DFT results

| compound | space group | case | functional | remark | result | experiment |
|---|---|---|---|---|---|---|
| Ba2TcH7 | Cm | - | DFT (PBEsol) | - | density 4.588 g/cm³; mean distance to the nearest neighbour 1.883 Å; lattice constant a 7.921 Å; lattice constant b 8.575 Å; lattice constant c 5.658 Å; β of the conventional cell 134.4 ° | - |
| NbIrRhPt | Pmmm | - | DFT (PBEsol) | without LO-TO splitting | highest zone-center phonon frequency 207 cm⁻¹ | - |
| AlPS<sub>3</sub>Se | P1 | +0.8% biaxial strain in the (001) plane | mBJ | - | computed smallest direct gap 2.924 eV | - |
| MnGa2Se4 | I-4 | - | PBEsol+SOC | - | largest spin moment on one atom 4.248 μB; largest orbital moment on one atom, in size 0.015 μB | ordered moment = 4.8 μB (for Mn, neutron powder diffraction at 4.2 and 3 K) |
| Sn<sub>2</sub>PbSi | R3m | - | HSE06 hybrid DFT | - | computed band gap 0.00 eV | - |
| IrRhPt<sub>10</sub> | I4/mmm | at 1.5 GPa | r2SCAN meta-GGA | - | change in volume -0.532 % | - |
| La<sub>2</sub>ScAg | P4mm | - | PET-OMat-S (machine-learned potential) | - | bulk modulus 34 GPa | - |
| NaSe | Immm | - | PET-MAD-S 1.6 (machine-learned potential) | - | volume 25.5 Å³ per atom | - |
| KRbTiF4Cl2 | Cm, no. 8 | - | SevenNet-0+D3(BJ) (machine-learned potential) | - | formation energy -2.84 eV per atom | - |
| TlScF<sub>6</sub> | R-3 | - | DFT (PBEsol) | - | computed smallest direct gap 4.166 eV | - |
| ScInNb<sub>2</sub>S<sub>8</sub> | P2 | - | DFT-LDA | - | formation energy -1.02 eV per atom | - |
| Zn<sub>5</sub>S<sub>3</sub>SeTe | R3m | - | Stillinger-Weber (force field) | - | volume 22.3 Å³ per atom | - |
| GaB<sub>2</sub>N<sub>2</sub>P | I-4m2 | -1.2% biaxial strain in the (001) plane | PET-OMat-S (machine-learned potential) | - | energy relative to the unstrained cell 3.276 meV/atom; mean in-plane stress, positive in tension -4.550 GPa | - |
| Ni<sub>5</sub>Al<sub>3</sub> | Cmmm | -1% biaxial strain in the (100) plane | DFT-LDA | - | density of states within about 0.2 eV of the Fermi level 0.444 states/eV per atom; energy relative to the unstrained cell 1.337 meV/atom; mean in-plane stress, positive in tension -2.099 GPa | - |
| HfScIn | P4/nmm | - | DFT (PBEsol) | - | lowest optical phonon at the zone centre (negative if imaginary) 77.20 cm⁻¹ | - |
| ordered In<sub>0.875</sub>Al<sub>0.125</sub>P | F-43m | - | M06-HF | - | computed band gap 6.01 eV | - |